Calculated properties

Within PBEsol, Hf₃Nb₃CN₅ [P2/m] is found to have a volume of 11 A^3/atom.

Within PBE+D3(BJ), platinum nickel oxide (PtNiO₄) [C2/m] (-1% (100) biaxial strain) is found to have a first-shell O bond distance (max.) of 2.017 Å and an ε_⊥ (normal to the (100) plane) of 0.915 %.

ordered Mg₀.₆Zn₀.₄O [R-3m] was studied in r²SCAN, where its directionally averaged hole effective mass (harmonic mean) equals 1.236 m0.

Within PBEsol, copper indium scandium oxide (Cu₂InScO₄) [P-3m1] is found to have a ΔE_f of -1.8 eV per atom.

Within PBEsol, AuPdIn [P63/mmc] (on the lattice of AuCoIn) is found to have a DOS near E_F (about ±0.2 eV) of 0.307 states/eV per atom.

Within PBEsol, Mg₄SnSiO₈ [P3m1] (+1.5% axial strain in the [0001] direction) is found to have a min. optical phonon freq. at Γ (imag. as negative) of 90.80 cm^-1, an average ε_∞ of 3.260, a mean long-wavelength refractive index of 1.806 and a birefringence (n_e − n_o) of 0.071.

MnTiPSb [P3m1] (at 2 GPa) was studied in SevenNet-l3i5 (machine-learned potential), where its volume equals 16 A^3/atom.

ordered SnSe₀.₂₅Te₀.₇₅ [P4/mmm] was studied in PET-OMat-S (machine-learned potential), where its volume equals 32 A^3/atom.

TiTaAl₂ intermetallic [P4/mmm] was studied in PBE, where its volume equals 16 A^3/atom.

Within HSE06, calcium nickel tungsten oxide (Ca₂NiWO₆) [Fm-3m] is found to have a maximum site-projected spin moment of 1.711 μ_B. In experiments on Ca2NiWO6 (P21/c), the ordered moment is 1.94 μB (for Ni, at 10 K, by neutron diffraction, on a powder).

Within PBEsol, Cd₂Sb₂O₇ [Fd-3m] (uniaxial strain ∥ [001]: +3%, transverse dimensions constant) is found to have a σ (uniaxial, tension positive) of 7.798 GPa.

Within PET-MAD-S 1.6 (machine-learned potential), SnSi₃CGe₃ [Cm] is found to have a G_H of 56.21 GPa, a polycrystalline Young's modulus (Hill) of 138.6 GPa, a Hill-averaged Poisson ratio of 0.233, a Vickers hardness H_V from an empirical formula of 8.487 GPa, a v_L (polycrystal) of 5.941 km s⁻¹ and a transverse sound velocity v_t of the polycrystalline aggregate of 3.505 km s⁻¹.